Calculated properties

## Ge₂(BO₃)I in P321
r²SCAN+rVV10 results
net magnetic moment μ: 0.00 μB/atom

## lithium copper vanadium sulfide (LiCu₂VS₄) in P-42m
r²SCAN+rVV10 results
mass density: 3.14 g/cm^3
signed distance to the hull of all other phases (positive above): 10 meV per atom
crystal binding energy relative to isolated atoms: 4.27 eV/atom

## La (lanthanum) in Fm-3m
a learned potential, Reuss's bound at 300 K, on a structure that the potential relaxed and DFT didn't results
MLIP-predicted bulk modulus (Reuss average) at 300 K: 28.7 GPa
expt.: La (P63/mmc): bulk modulus 24.617 GPa (298 K, isothermal)

## BaGa₂PH₂ in Cm
r²SCAN results
calculated Eg^dir: 1.25 eV

## CaO (calcium oxide) in P6₃/mmc
HSE results
calculated Eg^dir: 5.56 eV
expt.: CaO (NaCl type, Fm-3m): smallest direct gap 6.88 eV (single crystal, 2 K, direct gap at X point)

## Ra-Ba compound Ra₅Ba in Cmmm
r²SCAN results
cell volume per atom: 71.2 Å3/atom

## B2 cesium fluoride
r²SCAN results
cell volume per atom: 24.0 Å3/atom
expt.: CsF (Fm-3m): volume 27.11 Å³/atom (diffraction)

## silver cadmium indium selenide (Ag₂Cd₅In₄Se₁₂) in P2₁
r²SCAN+rVV10 results
mass density: 5.60 g/cm^3
signed distance to the hull of all other phases (positive above): 34 meV per atom
crystal binding energy relative to isolated atoms: 3.04 eV/atom

## KSnAs in P63mc
r²SCAN+rVV10 with independent particles and r²SCAN+rVV10's gap results
IPA optical dielectric constant: 9.61
polarization-dependent absorption edge shift: 0.43 eV

## Si₂PF₁₁ in Cm, element: P
the Bethe-Salpeter equation for an X-ray absorption spectrum (on r²SCAN's bands) results
X-ray absorption cross section at the first maximum of the phosphorus K edge from the Bethe–Salpeter equation: 1.293 Mb

## KBaAs in F-43m, gap: HSE06, wavelength: 589, thickness: 500
r²SCAN+rVV10 with independent particles and HSE06's gap results
polarization-dependent absorption edge shift: 0.00 eV
α at λ = 589 nm: 1.84 per μm
theoretical maximum solar cell efficiency for a film 500 nm thick: 16.3 %
IPA optical dielectric constant: 5.85

## Pt₃SbTe₂ in P-3m1
r²SCAN+rVV10 results
largest principal plasma frequency: 6.18 eV
mean plasma frequency ωp,∥ parallel to the layers: 6.18 eV

## Ti6Si2B in P-62m
r²SCAN+rVV10, for the best-conducting or the mean polarisation results
lowest plasmon energy ħω_p (highest-conductivity or averaged polarization): 18.64 eV

## Li-Cu-Ga compound LiCuGa in P6₃/mmc
GGA-PBEsol results
cell volume per atom: 13.3 Å3/atom

## potassium sodium sulfide (KNa₂S) in P-3m1
r²SCAN results
heat of formation: -0.82 eV/atom

## ThTi2O6 in P-31m
HSE results
net magnetic moment μ: 0.00 μB/atom

## lithium zinc oxide (Li₁₀Zn₄O₉) in P4₂/nmc
r²SCAN results
MFP below which phonons contribute 50% of κ_lat at 300 K (r²SCAN, BTE): 39.7 nm
four-phonon contribution to the total scattering rate of heat-carrying phonons at 300 K (BTE, r2SCAN): 5 %

## barium copper scandium telluride (BaCuScTe₃) in Cmcm
r²SCAN results
mass density: 5.88 g/cm^3
signed distance to the hull of all other phases (positive above): -23 meV per atom
crystal binding energy relative to isolated atoms: 4.16 eV/atom

## cesium rubidium gold phosphide (Cs₂RbAu₃P₂) in R-3m
r²SCAN+rVV10 results
cell volume per atom: 30.8 Å3/atom

## calcium scandium oxide (Ca₂ScO₃) in C2/m
r²SCAN results
mass density: 3.80 g/cm^3
signed distance to the hull of all other phases (positive above): 80 meV per atom
crystal binding energy relative to isolated atoms: 5.93 eV/atom
electronic DOS g(EF): 0.26 per eV per atom

## Li₉Zn₂P₂F₇ in P4/nmm
r²SCAN results
net magnetic moment μ: 0.00 μB/atom

## NaLa₂Si₂Te₂ in R-3m
r²SCAN results
mass density: 5.10 g/cm^3
signed distance to the hull of all other phases (positive above): 73 meV per atom
crystal binding energy relative to isolated atoms: 4.44 eV/atom
electronic DOS g(EF): 0.26 per eV per atom

## BaPtBi in P63/mmc
GGA-PBEsol results
heat of formation: -0.72 eV/atom

## TiP₂S₇ in C2
r²SCAN+rVV10 results
heat of formation: -0.62 eV/atom

## Cs₂S (cesium sulfide) in Fm-3m
r²SCAN+rVV10 results
cell volume per atom: 43.8 Å3/atom
expt.: Cs2S (Pnma): volume 39.93 Å³/atom (diffraction)

## InSnSbO₆ in Cm
r²SCAN results
me*: 0.27 m₀

## vanadium nickel phosphide (VNiP) in Pnma
r²SCAN results
net magnetic moment μ: 0.00 μB/atom

## WB (tungsten monoboride) in Pnma, compare: structure
DFT-LDA results
DFT-LDA atomic volume: 10.12 Å3/atom
E_f (LDA): -0.391 eV/atom
expt.: WB (I41/amd): volume 10.27 Å³/atom (diffraction); WB (α, tetragonal Bg α-MoB-type, I41/amd): formation enthalpy -63 kJ/mol (298 K)

## LiAlSe₂ (lithium aluminum selenide) in I-42d
a calculation of effective masses (r²SCAN on HSE06's structure, without spin-orbit coupling) results
average effective mass of holes with the r²SCAN functional: 1.15 m₀
m*_DOS,e: 0.41 m₀
electron effective mass in the lightest direction: 0.38 m₀
maximum directional electron effective mass: 0.49 m₀
energy separation to the next conduction band at the CBM: 0.18 eV
hole density-of-states effective mass: 1.30 m₀

## SrZrN2 in P63mc, no spin
r²SCAN+rVV10 results
heat of formation: -1.52 eV/atom

## Cs₂GaBrF₄ in P4/mmm
the Bethe-Salpeter equation (on r²SCAN's bands) results
BSE-calculated electron–hole binding energy of the lowest-lying spin-singlet exciton: 0.540 eV
energy of the lowest singlet exciton relative to the lowest triplet: 1.9 meV

## Y-Pd-Ga compound Y₄PdGa₁₂ in Im-3m
PBEsol, Reuss's bound at 300 K results
Reuss lower bound on the bulk modulus at T = 300 K from GGA-PBEsol: 82.3 GPa